DFT results

Task: estimate the r²SCAN result for CuAu3O6 (No. 1).
Answer: ΔEf -0.23 eV/atom

Q: What does r2SCAN+rVV10 give for AuIn3Te5 (No. 146)?
A: The ΔEf is -0.33 eV/atom.

Task: estimate the r2SCAN+rVV10 result for LiLa3Y3Al3Se14 (No. 143).
Answer: ΔEf -1.83 eV/atom

Task: estimate the r²SCAN result for Ta6Zn7 (R-3m).
Answer: ΔEf -0.15 eV/atom

Task: estimate the r²SCAN result for NaCoMnGeO6 (No. 149).
Answer: ΔEf -1.82 eV/atom

Task: estimate the r²SCAN result for KRuH3 (No. 194).
Answer: ΔEf -0.15 eV/atom

Task: estimate the r²SCAN result for Ta5Ga3C (P63/mcm).
Answer: ΔEf -0.47 eV/atom

Q: What does r2SCAN+rVV10 give for ZrP2O6S (No. 122)?
A: The ΔEf is -2.43 eV/atom.

Q: What does HSE give for Be5Ge2N6 (No. 21)?
A: The ΔEf is -0.82 eV/atom.

Task: estimate the r²SCAN result for IrSi3As3 (Pmn21).
Answer: ΔEf -0.29 eV/atom

Task: estimate the r²SCAN result for HfTi2TaN4 (I4/mmm).
Answer: ΔEf -1.69 eV/atom

Task: estimate the r2SCAN+rVV10 result for fülöppite Pb3Sb8S15.
Answer: ΔEf -0.41 eV/atom

Q: What does r2SCAN+rVV10 give for rhombohedral BaTiO3 (R3m)?
A: The ΔEf is -3.49 eV/atom.
Measurements on BaTiO3 (P4mm) find a formation enthalpy of -1660 kJ/mol (298 K, Barin's thermochemical tables).

Q: What does HSE give for ZrPtCd2 (No. 225)?
A: The ΔEf is -0.32 eV/atom.

Q: What does r²SCAN give for Hf4C3N (No. 221)?
A: The ΔEf is -1.36 eV/atom.

Q: What does r²SCAN give for wurtzite CdS (P63mc)?
A: The ΔEf is -0.81 eV/atom.
Measurements on CdS (P63mc) find a formation enthalpy of -0.839 eV/atom (hexagonal).

Task: estimate the PBE0 result for BaSr7Ac8Ga8Ti8O48 (No. 216).
Answer: ΔEf -3.06 eV/atom

Q: What does r2SCAN+rVV10 give for Ag3Cd3Ga11Te20 (No. 146)?
A: The ΔEf is -0.37 eV/atom.

Q: What does r²SCAN give for BiRe2O6 (C2/c)?
A: The ΔEf is -1.61 eV/atom.

Q: What does r²SCAN give for clinobarylite (BaBe2Si2O7)?
A: The ΔEf is -3.16 eV/atom.

Task: estimate the r²SCAN result for CuAl4 (No. 129).
Answer: ΔEf -0.11 eV/atom

Q: What does r²SCAN give for YB2C2 (No. 127)?
A: The ΔEf is -0.54 eV/atom.

Task: estimate the r²SCAN result for cubic K2Sn2O3.
Answer: ΔEf -1.59 eV/atom

Q: What does r2SCAN+U give for Ni2SiO4 (Pnma)?
A: The ΔEf is -2.05 eV/atom.
Experiment gives it a formation enthalpy of -1400.8 kJ/mol (orthorhombic, 298 K).